Computed values

Formula & Symmetry & Case & Theory & Remark & Result & experimental value \\
\hline
bcc Ta & - & (111) in-plane biaxial strain of +0.5% & DFT-LDA & - & volume 17 Å³/atom & unstrained Ta (Im-3m): volume 18.06 Å³/atom (diffraction) \\
BaSrCrNbO6 & F-43m & ↑↓↑↓ spin stacking of (001) planes & PBEsol+SOC & - & largest spin moment on one atom 2.578 μB; largest orbital moment on one atom, in size 0.037 μB & - \\
GaSe & Fm-3m & - & HSE & - & density of states within about 0.2 eV of the Fermi level 0.393 states/eV per atom; mean Fermi velocity 10.05 10⁵ m/s & - \\
GeBiSbSe4 & - & ultrathin sheet & optB88-vdW & - & calculated smallest direct gap 0.927 eV & - \\
SrZrTi2O7 & C2 & lattice fixed to that of CaZrTi2O7 & optB88-vdW & doubtful & hole mass (harmonic mean over directions) 2.610 m_e & - \\
C10H10I4N2Zn & P21/c & - & PBEsol+D3 & doubtful & mean electron mass 5.80 m_e & - \\
Ir8Ni3 & C2/m & 2.5 GPa & GGA-PBEsol & - & density of states within about 0.4 eV of the Fermi level 1.165 states/eV per atom & - \\
PtAu5 & P2/m & - & MACE-MPA-0 (machine-learned potential) & - & volume 18 Å³/atom & - \\
C20H14MnS10 & P-1 & - & CAM-B3LYP & doubtful & calculated band gap 2.7 eV & - \\
InAlSe2 & I-42d & 2 GPa & WC & - & calculated band gap 1.0 eV & - \\
Zr3PtPdNiAl3 & P-62m & - & MACE-MPA-0 (machine-learned potential) & - & shear modulus (Hill average) 42.53 GPa; Young's modulus (Hill average) 115.3 GPa; highest zone-centre vibration of the computed cell 317.5 cm⁻¹; energy relative to the P-6 order -0.299 meV/atom; Poisson's ratio (Hill average) 0.355; longitudinal speed of sound in a polycrystal 4.987 km/s & - \\
V3MoC4 & I4/mmm & - & r²SCAN & - & density 6.623 g/cm³; mean distance to the nearest neighbour 2.083 Å; lattice constant a 4.210 Å; lattice constant c 8.399 Å; mean distance from the V site to its 6 nearest neighbours 2.098 Å & - \\
Zr2W2N3 & C2/m & uniaxial [100] strain of +1.6% & HISS & - & calculated band gap 0.0 eV & - \\
MgCoSn & P4/nmm & - & r²SCAN & doubtful & energy of formation 0.0 eV/atom & - \\
Ba7Y3O2 & Cmmm & - & GGA-PBEsol & - & density of states within about 0.4 eV of the Fermi level 1.489 states/eV per atom; shear modulus (Hill average) 12.13 GPa; Young's modulus (Hill average) 30.98 GPa; Poisson's ratio (Hill average) 0.277; longitudinal speed of sound in a polycrystal 2.824 km/s; transverse speed of sound in a polycrystal 1.568 km/s & - \\
C10H16N2O3S4 & C2/c & - & HSE06+D3(BJ) & - & calculated smallest direct gap 3.851 eV & - \\
Pb2SnZr3O9 & P4/mmm & - & r2SCAN+rVV10 & doubtful & mean electron mass 0.28 m_e & - \\
MgAl2TiO6 & P-3m1 & - & SevenNet-0 (machine-learned potential) & - & bulk modulus 56 GPa & - \\
LuAg4 & I4/m & - & GGA-PBEsol & - & energy of formation -0.2 eV/atom & - \\
Pt2PdSe6 & P-31m & - & HSE06+D3(BJ) & - & density of states within about 0.2 eV of the Fermi level 0.174 states/eV per atom & - \\
C20H28Br2O4 & P21/c & 2 GPa & HSE06+D3 & - & lattice constant a 6.688 Å; lattice constant b 13.11 Å; lattice constant c 11.11 Å; density 1.794 g/cm³; mean distance to the nearest neighbour 1.189 Å; shortest distance from Br to its first shell of neighbours 1.868 Å & - \\
Fe2Co5Ni3 & P3m1 & - & PET-OMat-S (machine-learned potential) & - & bulk modulus 152 GPa & - \\
CoNiAg6 & Cmmm & - & EAM (force field) & - & lowest optical phonon at the zone centre (negative if imaginary) -64.31 cm⁻¹ & - \\
Ru7Ni3 & C2/m & - & r²SCAN & - & density of states within about 0.2 eV of the Fermi level 1.164 states/eV per atom & - \\
V2Pt3Zn & P4/mmm & - & r²SCAN & - & volume 14 Å³/atom & - \\
Al5PAs2Sb2 & I-4m2 & - & WC & doubtful: it includes the strain energy of another functional's geometry & energy of formation -0.3 eV/atom & - \\
C6H6N2O2Te & P-1 & - & HSE06+D3(BJ) & - & mean electron mass 2.12 m_e & - \\
Y5ScSb6 & C2/m & -0.75% biaxial strain in the (001) plane & PET-OMat-S (machine-learned potential) & - & energy relative to the unstrained cell 0.835 meV/atom; mean in-plane stress, positive in tension -0.614 GPa & - \\
C18H16N2O4 & P-1 & 4.5 GPa & rVV10 & without LO-TO splitting & top optical phonon 3185 cm-1 & - \\
Ta4CoRh & F-43m & - & MS-B86bl & not the ground state; doubtful & energy of formation 0.5 eV/atom & - \\
Sb6SeTe8 & P3m1 & - & DFT-LDA & doubtful: it includes the strain energy of another functional's geometry & energy of formation -0.1 eV/atom & - \\
InBiSe2 & R3m & ordered R3m structure with 40% unlike-atom pairs & r²SCAN & - & lattice constant a 4.189 Å; lattice constant c 23.95 Å; density 6.594 g/cm³; mean distance to the nearest neighbour 2.955 Å & - \\